Pt₂Pd₃, (100) slab, ≈8-Å-thick layer, film plane {211} in the underlying cubic frame by WC -> E_vac − E_F 5.3 eV
PbSi3C3Sn, neutral Si-on-C antisite (site 2 of 3) in a sheet, 32-atom cell by PBE+D3 (remark: doubtful) -> E_vac − E_F 4.0 eV
(10-10) anti-NiAs-type niobium nitride surface, d_slab = 5.2 Å by DFT (PBE) -> E_vac − E_F 3.5 eV [lab value: NbN (phase not stated): work function = 3.92 eV]
Ge2Sb2Te5 (space group Cm), (010) surface, 9.0 Å film by revPBE -> E_vac − E_F 4.4 eV [lab value: Ge2Sb2Te5 (metastable rock salt, Fm-3m): work function = 5.1 eV (film, (111) face, laser photoemission)]
Fe3Co (space group Cmmm), (010) surface, 6.0 Å film by DFT (PBEsol) -> E_vac − E_F 4.1 eV
(010) Ca₂AgGa surface (space group Amm2), d_slab = 8.2 Å by DFT (PBE) -> E_vac − E_F 2.3 eV
BeZnSi2C2S2, sheet by PBE+D3(BJ) (remark: doubtful) -> E_vac − E_F 4.0 eV
(110) rock salt hafnium nitride surface, d_slab = 7.9 Å by DFT (PBE) -> E_vac − E_F 3.6 eV [lab value: HfN (Fm-3m): work function = 3.7 eV]
(10-10) Ti₂HfCN₂ surface (space group P-3m1), d_slab = 8.0 Å by r2SCAN meta-GGA -> E_vac − E_F 4.1 eV
(110) bcc molybdenum surface, d_slab = 13.2 Å by DFT (PBE) -> E_vac − E_F 4.0 eV [lab value: work function = 4.95 eV ((110) face)]
SnWS₄, atomically thin sheet by rev-vdW-DF2 -> E_vac − E_F 6.1 eV
NbSnS4, Al substituting for Sn in a sheet, 16.7% Al by DFT-LDA -> E_vac − E_F 5.9 eV
(010) ZrTiNiSi₃ surface (space group Amm2), d_slab = 5.6 Å by RPBE -> E_vac − E_F 3.9 eV
In (space group I4/mmm), (100) surface, 15.4 Å film by DFT (PBEsol) -> E_vac − E_F 3.9 eV [lab value: In (I4/mmm): work function = 4.2 eV]
Mo4Se7S, neutral Mo vacancy (next to 6 Se) in a sheet, 36-atom cell by r2SCAN meta-GGA (remark: doubtful) -> E_vac − E_F 5.1 eV
YCI, neutral I vacancy in a sheet, 24 atoms per supercell by DFT (PBEsol) (remark: doubtful) -> E_vac − E_F 4.0 eV
LuLaTe₆, Se incorporated on the Te sublattice (next to 1 La and 4 Lu) in a sheet, +2.4% in-plane biaxial strain, 16.7% Se doping by revPBE -> E_vac − E_F 5.3 eV
(11-20) PbSnSe₂ surface (space group R-3m), d_slab = 6.5 Å by DFT (PBE) -> E_vac − E_F 4.2 eV
(001) B1 indium nitride surface, d_slab = 7.0 Å by WC -> E_vac − E_F 4.3 eV
(100) Pb₅S₄Se surface (space group I4/mmm), d_slab = 6.3 Å by DFT-LDA -> E_vac − E_F 4.6 eV
IrAl, (110) film, about 11 Å thick, with W for the outermost Al by DFT (PBEsol) -> E_vac − E_F 5.0 eV
(10-10) TaW₂ surface (space group P-3m1), d_slab = 11.8 Å by DFT (PBE) -> E_vac − E_F 4.2 eV
(010) Y₂Re₂AlSb surface (space group Amm2), d_slab = 6.3 Å by DFT (PBE) -> E_vac − E_F 3.8 eV
(001) orthorhombic copper diselenide surface, d_slab = 9.5 Å by DFT (PBEsol) -> E_vac − E_F 5.1 eV
(010) Mn₂CoNiP₂ surface (space group P2₁/m), d_slab = 5.1 Å by DFT (PBEsol) -> E_vac − E_F 4.7 eV
D019 WCo3 (space group P63/mmc), (0001) surface, 8.1 Å film by DFT (PBE) -> E_vac − E_F 4.8 eV
(100) Ni₂GeSi surface (space group P2₁), d_slab = 4.6 Å by DFT (PBEsol) -> E_vac − E_F 4.6 eV
PdNiSi2 (space group Pmn21), (010) surface, 5.4 Å film by r2SCAN meta-GGA -> E_vac − E_F 5.0 eV
(001) MnP-type platinum silicide surface, d_slab = 5.9 Å by DFT (PBEsol) -> E_vac − E_F 4.8 eV [lab value: PtSi (Pnma): work function = 4.97 eV]
NbWTe₄ (space group Pmn2₁), atomically thin sheet, 1 ML by PBE+D3(BJ) -> E_vac − E_F 4.7 eV
(10-10) NiAs-type chromium monotelluride surface (space group P6₃/mmc), d_slab = 7.0 Å by DFT-LDA -> E_vac − E_F 4.7 eV
W2Si3Ge (space group Amm2), (010) surface, 4.6 Å film by DFT (PBE) -> E_vac − E_F 4.6 eV